First-principles data

Within r2SCAN, without spin-orbit coupling, at 300 K, MnO36Zn35 in P3m1 is found to have a density-of-states mass of the electrons of 0.13 mₑ and a density-of-states mass of the holes of 6.92 mₑ.

Within G0W0 with spin-orbit coupling, Ce2O7Y2 in Fd-3m is found to have a calculated band gap of 3.08 eV.

Within r²SCAN, Pb15CuZr16O48 in P1 is found to have a shear modulus of 60 GPa and a Young's modulus of 153 GPa.

The point defect Ca_i in wurtzite GaN was studied in r²SCAN, where its binding energy of one added Ca atom equals -7.69 eV, its voltage for one added Ca atom equals -3.84 V, its volume that one added Ca atom takes up equals 29.7 Å³ and its change of the cell's net moment with one Ca atom added equals 0.00 μB.

B-Nb2O5 was studied in HSE06 (remark: without LO-TO splitting), where its top optical phonon equals 966 cm-1. Experimentally, it has a highest zone-centre phonon of 935 cm⁻¹ (B, 298 K).

Within r²SCAN, OTi3V in Pm-3m is found to have an energy of formation of -1.13 eV/atom.

Ca15Cu16ZnO32 in C2/m was studied in r2SCAN+U, where its net moment equals 0.00 μB/atom.

CaF2 in Fm-3m was studied in a hybrid's calculation of manganese's light (HSE06 ΔSCF on r2SCAN+U's structure, scaled to measurement), where its energy of Mn²⁺'s emission equals 2.451 eV.